First-principles data

With PBEsol, we obtain for V$_{4}$GaIn$_{3}$O$_{16}$ [C2, No. 5] a computed E$_{gap}$ of 1.7 eV.

With r²SCAN, we obtain for Nb4GaC2 [R-3m] a computed E$_{gap}$ of 0.0 eV.

With TASK, we obtain for NiMgO$_{2}$ [Pmmm, No. 47] a computed E$_{gap}$ of 2.1 eV.

Calculations on InCuTe$_{2}$ [Pmn2$_{1}$, No. 31] (+3% biaxial strain in the (001) plane) with HSE06 yield a computed E$_{gap}$ of 0.4 eV. When unstrained InCuTe2 (I-42d) is measured, the band gap is 0.95 eV.

Calculations on CdBeSe$_{2}$ [I-42d, No. 122] with DD-RSH-CAM yield a computed E$_{gap}$ of 3.1 eV.

Calculations on KLaBaS$_{3}$ [Cmcm, No. 63] (on the lattice of BaLaAgS3) with HSE06 yield a computed E$_{gap}$ of 2.2 eV.

Calculations on MgMnSe2 [P4/mmm] (at 5 GPa) with HSE06 (remark: not the ground state; doubtful) yield a computed E$_{gap}$ of 0.8 eV.

With LDA, we obtain for Al$_{2}$NiCo$_{2}$Ti [Amm2, No. 38] a computed E$_{gap}$ of 0.0 eV.

With HSE06, we obtain for In$_{4}$K$_{4}$As$_{3}$P [P1, No. 1] a computed E$_{gap}$ of 0.9 eV.

Calculations on Ga$_{4}$NP$_{2}$Sb [P3m1, No. 156] with r²SCAN yield a computed E$_{gap}$ of 0.0 eV.

Calculations on PbMn$_{2}$MgO$_{6}$ [R3, No. 146] with MVS yield a computed E$_{gap}$ of 0.0 eV.

Calculations on cubic pyrochlore Ta$_{2}$Ca$_{2}$O$_{7}$ with DD-RSH-CAM yield a computed E$_{gap}$ of 4.5 eV.

With CAM-B3LYP, we obtain for Mg$_{3}$Cd$_{3}$S$_{2}$Se$_{4}$ [P3m1, No. 156] a computed E$_{gap}$ of 4.9 eV.

With HSE06+D3, we obtain for MgSe [R-3m, No. 166] a computed E$_{gap}$ of 3.4 eV. In experiments on MgSe (zinc blende, F-43m), the band gap is 4.05 eV (300 K).

Calculations on LiVPtCd [F-43m] with HSE12+SOC yield a computed E$_{gap}$ of 0.7 eV.

With r²SCAN, we obtain for Sn$_{2}$Hf [Cmcm, No. 63] (+3% shear strain between [001] and [010]) a computed E$_{gap}$ of 0.0 eV.

With HSEsol, we obtain for VC [Cmcm, No. 63] a computed E$_{gap}$ of 0.0 eV. In the lab, VC (NaCl type, Fm-3m) shows a band gap of 0 eV (a metal, no gap).

With HSE06, we obtain for Pb3Hg3S2Se4 [P-3m1] a computed E$_{gap}$ of 0.0 eV.

Calculations on WSeTe [P-6m2, No. 187] with HSE06+D3(BJ) yield a computed E$_{gap}$ of 0.9 eV.

With HSE06, we obtain for Li2RaSiSe4 [I-42m] a computed E$_{gap}$ of 3.0 eV.

Calculations on C$_{6}$H$_{3}$I$_{3}$ [P2$_{1}$2$_{1}$2$_{1}$, No. 19] (at 3 GPa) with DSH yield a computed E$_{gap}$ of 4.4 eV.

Calculations on wolframite-type WMgO$_{4}$ [P2/c, No. 13] (+1% biaxial strain in the (001) plane) with HSE06 yield a computed E$_{gap}$ of 4.9 eV. Experimentally, unstrained WMgO4 (P2/c) has a band gap of 4.95 eV (77 K, excitation threshold of thermally stimulated luminescence).

Calculations on Be$_{2}$Cd$_{3}$STe$_{4}$ [Cm, No. 8] (+3% shear strain between [010] and [100]) with HSE06 yield a computed E$_{gap}$ of 2.0 eV.

Calculations on CdMg7S6Se2 [P3m1] (+1% biaxial strain in the (0001) plane) with HSEsol yield a computed E$_{gap}$ of 3.3 eV.